DFT results

monoclinic Co₂F₈MnZn (Pm)
functional: PBE
density: 4.322 g/cc
average distance from each atom to its closest neighbor: 2.053 angstrom
lattice parameter a: 4.800 angstrom
cell length b: 3.250 angstrom
unit cell dimension c: 9.610 angstrom
lattice angle β of the conventional cell: 90.19 deg

HfSnO4 (I41/amd)
functional: PBEsol
density: 7.785 g/cc
average distance from each atom to its closest neighbor: 1.967 angstrom
lattice parameter a: 6.734 angstrom
unit cell dimension c: 6.795 angstrom
average nearest-neighbor distance around Sn (CN = 4): 1.942 angstrom

orthorhombic In₂O₈TaV (Amm2)
functional: PBEsol
density: 5.761 g/cc
average distance from each atom to its closest neighbor: 1.826 angstrom
lattice parameter a: 6.662 angstrom
cell length b: 5.887 angstrom
unit cell dimension c: 8.665 angstrom
average nearest-neighbor distance around V (CN = 4): 1.723 angstrom

orthorhombic Al₂As₃Ga₂P (Fmm2)
functional: PBEsol
density: 4.210 g/cc
average distance from each atom to its closest neighbor: 2.404 angstrom
lattice parameter a: 7.945 angstrom
cell length b: 7.947 angstrom
unit cell dimension c: 11.22 angstrom
average nearest-neighbor distance around P (CN = 4): 2.376 angstrom

cubic BrCl₃Li₄ (Pm3̄m)
functional: PBEsol
density: 2.587 g/cc
average distance from each atom to its closest neighbor: 2.580 angstrom
lattice parameter a: 5.160 angstrom
average nearest-neighbor distance around Br (CN = 6): 2.580 angstrom
average nearest-neighbor distance around Cl (CN = 6): 2.580 angstrom

monoclinic Al₅As₆Ga₂P (Cm)
functional: PBE
density: 3.859 g/cc
average distance from each atom to its closest neighbor: 2.456 angstrom
lattice parameter a: 13.38 angstrom
cell length b: 4.036 angstrom
unit cell dimension c: 12.09 angstrom
lattice angle β of the conventional cell: 95.73 deg

monoclinic AlAsGaIn₂P₃ (Cm)
functional: PBE
density: 4.241 g/cc
average distance from each atom to its closest neighbor: 2.459 angstrom
lattice parameter a: 8.177 angstrom
cell length b: 8.148 angstrom
unit cell dimension c: 5.808 angstrom
lattice angle β of the conventional cell: 90.01 deg

In2GaAl3P6 (P31m)
functional: PBEsol
density: 3.576 g/cc
average distance from each atom to its closest neighbor: 2.385 angstrom
lattice parameter a: 6.841 angstrom
unit cell dimension c: 6.486 angstrom
average nearest-neighbor distance around In (CN = 4): 2.519 angstrom
average nearest-neighbor distance around Ga (CN = 4): 2.341 angstrom

orthorhombic AlN₄Sc₂Y (Cmmm)
functional: PBE
density: 4.696 g/cc
average distance from each atom to its closest neighbor: 2.216 angstrom
lattice parameter a: 6.355 angstrom
cell length b: 9.126 angstrom
unit cell dimension c: 3.193 angstrom
average nearest-neighbor distance around Sc (CN = 6): 2.264 angstrom

monoclinic AlInP₂ (Cm)
functional: r²SCAN
density: 3.689 g/cc
average distance from each atom to its closest neighbor: 2.409 angstrom
lattice parameter a: 20.87 angstrom
cell length b: 4.005 angstrom
unit cell dimension c: 6.582 angstrom
lattice angle β of the conventional cell: 90.01 deg

LaTeO (Cmce)
functional: PBE
density: 6.545 g/cc
average distance from each atom to its closest neighbor: 2.576 angstrom
lattice parameter a: 14.27 angstrom
cell length b: 6.342 angstrom
unit cell dimension c: 6.336 angstrom
average distance from Te to the nearest atom: 2.846 angstrom

AlB3N2As2 (Imm2)
functional: r²SCAN
density: 3.151 g/cc
average distance from each atom to its closest neighbor: 1.763 angstrom
lattice parameter a: 3.073 angstrom
cell length b: 16.61 angstrom
unit cell dimension c: 4.901 angstrom
average nearest-neighbor distance around As (CN = 3): 1.952 angstrom

tetragonal AgCsO (I4/mmm)
functional: PBEsol
density: 5.410 g/cc
average distance from each atom to its closest neighbor: 2.338 angstrom
lattice parameter a: 10.14 angstrom
unit cell dimension c: 6.134 angstrom
average nearest-neighbor distance around Ag (CN = 2): 2.035 angstrom
experiment: a = 10.243, c = 6.168 Å (diffraction); AgCsO (KAgO type, I-4): density 5.1 g/cm³ (directly measured density)

Sn6Ge2SSe5Te2 (Pm)
functional: rev-vdW-DF2
density: 5.843 g/cc
average distance from each atom to its closest neighbor: 2.731 angstrom
lattice parameter a: 9.075 angstrom
cell length b: 4.154 angstrom
unit cell dimension c: 12.46 angstrom
lattice angle β of the conventional cell: 111.3 deg

triclinic Ge₂N₈SiSnZn₄ (P1)
functional: PBE
density: 5.791 g/cc
average distance from each atom to its closest neighbor: 1.895 angstrom
lattice parameter a: 5.262 angstrom
cell length b: 5.560 angstrom
unit cell dimension c: 6.524 angstrom
average nearest-neighbor distance around Si (CN = 4): 1.771 angstrom

spinel Ga₂O₄Zn
functional: PBE
density: 5.890 g/cc
average distance from each atom to its closest neighbor: 2.008 angstrom
lattice parameter a: 8.464 angstrom
average nearest-neighbor distance around Zn (CN = 4): 2.003 angstrom
experiment: density 6.08 g/cm³ (spinel, X-ray density), a = 8.32 Å (spinel)

rhombohedral O₃S (R3̄c)
functional: PBE
density: 4.104 g/cc
average distance from each atom to its closest neighbor: 1.699 angstrom
lattice parameter a: 4.421 angstrom
unit cell dimension c: 11.48 angstrom
average nearest-neighbor distance around S (CN = 6): 1.699 angstrom
experiment: O3S (gamma, Pna21): density 2290 kg/m³ (263 K)

cubic HgLi₈Na₄Pb₃ (Pm3̄m)
functional: r²SCAN
density: 4.775 g/cc
average distance from each atom to its closest neighbor: 2.949 angstrom
lattice parameter a: 6.961 angstrom
average nearest-neighbor distance around Pb (CN = 8): 2.973 angstrom
average nearest-neighbor distance around Hg (CN = 8): 3.146 angstrom

hexagonal GaSn₃Zr₅ (P6₃/mcm)
functional: r²SCAN
density: 7.587 g/cc
average distance from each atom to its closest neighbor: 2.866 angstrom
lattice parameter a: 8.695 angstrom
unit cell dimension c: 5.897 angstrom
average nearest-neighbor distance around Ga (CN = 8): 2.786 angstrom
experiment: a = 8.66, c = 5.879 Å (powder, X-ray diffraction)

triclinic AlIn₇O₁₂ (P1)
functional: PBEsol
density: 7.189 g/cc
average distance from each atom to its closest neighbor: 2.068 angstrom
lattice parameter a: 5.417 angstrom
cell length b: 5.520 angstrom
unit cell dimension c: 7.902 angstrom
average nearest-neighbor distance around In (CN = 6): 2.199 angstrom

orthorhombic AlInO₄Zn (Imma)
functional: r²SCAN
density: 5.816 g/cc
average distance from each atom to its closest neighbor: 1.970 angstrom
lattice parameter a: 5.903 angstrom
cell length b: 6.120 angstrom
unit cell dimension c: 8.571 angstrom
average nearest-neighbor distance around In (CN = 6): 2.137 angstrom

triclinic GeMgN₄SiSn (P1)
functional: PBE
density: 4.817 g/cc
average distance from each atom to its closest neighbor: 1.903 angstrom
lattice parameter a: 5.481 angstrom
cell length b: 5.487 angstrom
unit cell dimension c: 6.873 angstrom
average nearest-neighbor distance around Mg (CN = 4): 2.158 angstrom

tetragonal Au₆Hf₃In₆Zr (I4̄2m)
functional: PBE
density: 12.73 g/cc
average distance from each atom to its closest neighbor: 3.032 angstrom
lattice parameter a: 6.081 angstrom
unit cell dimension c: 17.61 angstrom
average nearest-neighbor distance around Zr (CN = 12): 3.049 angstrom
average nearest-neighbor distance around Hf (CN = 12): 3.071 angstrom

monoclinic Ag₃AuLa₃Sn₄ (Cm)
functional: PBEsol
density: 8.758 g/cc
average distance from each atom to its closest neighbor: 2.892 angstrom
lattice parameter a: 17.18 angstrom
cell length b: 4.686 angstrom
unit cell dimension c: 7.352 angstrom
lattice angle β of the conventional cell: 115.2 deg

monoclinic Cd₃S₂Se (C2/m)
functional: r²SCAN
density: 6.255 g/cc
average distance from each atom to its closest neighbor: 2.722 angstrom
lattice parameter a: 17.07 angstrom
cell length b: 3.914 angstrom
unit cell dimension c: 7.840 angstrom
lattice angle β of the conventional cell: 103.2 deg

Th2AsPTe2 (P-4m2)
functional: r²SCAN
density: 8.412 g/cc
average distance from each atom to its closest neighbor: 3.082 angstrom
average nearest-neighbor distance around As (CN = 8): 3.016 angstrom
average nearest-neighbor distance around P (CN = 8): 3.016 angstrom

Ir4Pt2CoNiSi8 (Cm)
functional: PBEsol
density: 11.31 g/cc
average distance from each atom to its closest neighbor: 2.348 angstrom
lattice parameter a: 10.70 angstrom
cell length b: 6.814 angstrom
unit cell dimension c: 8.073 angstrom
lattice angle β of the conventional cell: 131.5 deg

Ga3BP4 (P-43m)
functional: PBEsol
density: 4.040 g/cc
average distance from each atom to its closest neighbor: 2.153 angstrom
lattice parameter a: 5.209 angstrom
average nearest-neighbor distance around B (CN = 4): 2.044 angstrom
average nearest-neighbor distance around Ga (CN = 4): 2.335 angstrom

ilmenite CdO₃Sn (R3̄)
functional: PBE
density: 6.810 g/cc
average distance from each atom to its closest neighbor: 2.119 angstrom
lattice parameter a: 5.556 angstrom
average nearest-neighbor distance around Cd (CN = 6): 2.385 angstrom
experiment: a = 5.453, c = 14.96 Å; CdO3Sn (perovskite type, Pnma): density 7.615 g/cm³ (X-ray cell volume)

tetragonal Al₂GaNb (I4̄m2)
functional: PBE
density: 5.657 g/cc
average distance from each atom to its closest neighbor: 2.709 angstrom
average nearest-neighbor distance around Ga (CN = 12): 2.830 angstrom
average nearest-neighbor distance around Al (CN = 12): 2.830 angstrom

monoclinic Al₃Hg₂InTe₈ (C2)
functional: PBEsol
density: 5.916 g/cc
average distance from each atom to its closest neighbor: 2.674 angstrom
lattice parameter a: 8.751 angstrom
cell length b: 11.84 angstrom
unit cell dimension c: 8.762 angstrom
lattice angle β of the conventional cell: 90.04 deg

monoclinic Cl₄H₈Li₃NaO₄ (C2/m)
functional: PBE
density: 1.727 g/cc
average distance from each atom to its closest neighbor: 1.460 angstrom
lattice parameter a: 8.190 angstrom
cell length b: 7.846 angstrom
unit cell dimension c: 7.715 angstrom
lattice angle β of the conventional cell: 91.37 deg